DFT results

The (11-20) surface of Cs2Rb2HgBi2 (R-3m) (6.4 Å film) was studied in HSE06, where its calculated Eg^dir equals 0.869 eV.
Mo5Ir4Rh (P4/mmm) was studied in PBEsol, where its K0 equals 331 GPa.
Within r²SCANh, HfTi2VO8 (Cm) (remark: doubtful) is found to have a calculated maximum bandgap in the neighbourhood of the Fermi energy of 1.981 eV.
Zr2ZnAl (I4/mmm, no. 139) was studied in PBEsol+SOC, where its N(E) within ~0.2 eV of EF equals 0.776 states/eV per atom and its mean magnitude of the group velocity on the Fermi surface equals 3.835 10⁵ m/s.
Measurements on BaTaNO2 (alloy, Pm-3m) find a band gap of 1.89 eV (diffuse reflectance). BaTaNO2 (Imma, no. 74) was studied in HSE06, where its calculated bandgap energy equals 1.35 eV.
Within HISS, VMoRu6 (Amm2, no. 38) (remark: doubtful: it includes the strain energy of another functional's geometry) is found to have a mixing enthalpy with respect to P63/mmc VRu3 and P63/mmc MoRu3 of 17.01 meV atom⁻¹.
In experiments on SnS2 (P-3m1), the electron affinity is 4.2 eV. Within rev-vdW-DF2, a sheet of 2H-SnS2 (P-3m1) (2 layers) is found to have an electron affinity χ of 5.48 eV.
an Ag4Cu(110) slab (Pmmm, no. 47) (thickness t = 9.1 Å) was studied in vdW-DF3-opt1 (remark: doubtful), where its N(E) within ~0.2 eV of EF equals 0.354 states/eV per atom.
Within r²SCAN+D3(BJ)-ATM, Hf substituting for Pd in L12 PdCu3 (Pm-3m) (1 in 8) is found to have a N(E) within ~0.4 eV of EF of 0.361 states/eV per atom.
Gold replacing silicon (Au_Si) (site 3 of 3) in 6H-SiC (P63mc, no. 186) (site fraction 1/24) was studied in r²SCAN+rVV10, where its M_tot per cell equals 1 Bohr magnetons and its largest local spin magnetic moment μ_spin equals 0.184 Bohr magnetons.
A (110)-cut slab of YbIr (thickness ≈ 12 Å, Pd substituted for the outermost Ir) was studied in MS-B86bl, where its N(E) within ~0.2 eV of EF equals 0.473 states/eV per atom.
an IrPdSi2(010) slab (P21/m, no. 11) (thickness t = 7.0 Å) was studied in r2SCAN, where its calculated bandgap energy equals 0.00 eV.
Within r2SCAN, a TaRh(001) slab (P4/nmm, no. 129) (thickness t = 11.9 Å) is found to have a N(E) within ~0.2 eV of EF of 0.937 states/eV per atom.
Within HISS, MgH6Cu3O6Cl2 (P-3m1) is found to have a calculated energy gap between occupied and unoccupied states of 4.909 eV and a largest local spin magnetic moment μ_spin of 0.794 Bohr magnetons.
Ce2NiGa10 (I4/mmm) was studied in PBEsol (remark: doubtful), where its spin polarisation near the Fermi level equals 47.44 %.
Neutral interstitial silver (Ag_i) in Y4Ag (I4/m, no. 87) (25-site supercell) was studied in r²SCAN+SOC, where its N(E) within ~0.4 eV of EF equals 1.250 states/eV per atom.